rocksalt SnTe (space group Fm-3m) | optB88-vdW (remark: negative for an imaginary frequency, so the structure is unstable in this method) | transverse optical phonon frequency at the Γ point -50.5 cm⁻¹; vs experiment: zone-centre TO phonon = 3.2 meV (rock salt, 4 K)
cubic CdF2 | PBE0 | unit-cell edge length a 5.413 angstrom; vs experiment: a = 5.39 Å (cF12)
RbBiGeS4 (space group P21/c) | r2SCANh | calculated bandgap 2.87 eV; vs experiment: RbBiGeS4 (monoclinic): band gap = 2.23 eV
Laves phase CsBi2 (space group Fd-3m) | B3LYP | average volume per atom 41.8 Å3/atom
Ba6Al4(B6O13)(B6O14)(BO3)2 (space group P-1) | rev-vdW-DF2 | calculated direct band gap 4.49 eV
perovskite KMgF3, single point on the r2SCAN geometry | DFT-HSE06 (remark: on the structure from r²SCAN, of the electrons alone, at long wavelengths) | n 1.41 | double refraction 0.000; vs experiment: refractive index = 1.404 (at 632.8 nm)
chalcopyrite CuGaS2, single point on the r2SCAN geometry | DFT-HSE06 | calculated direct band gap 2.15 eV; vs experiment: band gap = 2.44 eV (chalcopyrite)
Mn7SiO12 (space group I41/acd) | r2SCAN0 | calculated bandgap 2.88 eV
Mg48Si34O85(OH)62 (space group Pm) | DFT (LDA) | heat of formation -2.58 eV/atom; vs experiment: formation enthalpy = -70942 kJ/mol (antigorite, 298 K, natural sample A, slight iron content, drop solution calorimetry)
NdGaO3 (space group Pnma) | DFT-PBE (remark: the highest of several in any direction) | ωLO(Γ) 597 cm⁻¹
LaCuOTe (space group P4/nmm) | HSEsol | unit-cell edge length a 4.138 angstrom | lattice constant c 9.267 angstrom; vs experiment: a = 4.178 Å (single crystal, 153 K, single-crystal X-ray diffraction)
BaY2CuO5 (space group Pnma) | HSEsol (remark: in its own antiferromagnetic order) | magnetization M 0.00 μB/atom